First-principles data

rhombohedral PbSnCSe (R3m) / DFT-LDA / calculated VBM–CBM gap: 0.3 eV
Ga2AlN3 (Immm), -1% uniaxial strain along [100] / PET-MAD-S 1.6 (machine-learned potential) / E_strained − E_unstrained: 1.274 meV/atom / σ (uniaxial, tension positive): -4.612 GPa
hexagonal ZnS (P63mc), cell parameters taken from ZnSe / PET-MAD-S 1.6+D3(BJ) (machine-learned potential) (remark: without LO-TO splitting) / highest phonon wavenumber at q = 0 (without LO–TO splitting): 282 cm-1; vs measured: unstrained ZnS (F-43m): highest zone-centre phonon = 277 cm⁻¹ (Raman scattering at room temperature)
tetragonal CuMnSb (I-4m2), uniaxial [100] strain of -3% / GGA-PBEsol / c-axis lattice parameter: 6.047 Å / density: 7.535 g/cc / avg. NN distance rNN: 2.572 Å / minimum distance from Cu to its nearest neighbors: 2.572 Å / distance from Cu to its farthest first-shell neighbor: 2.592 Å / average strain perpendicular to the loading direction: 1.048 %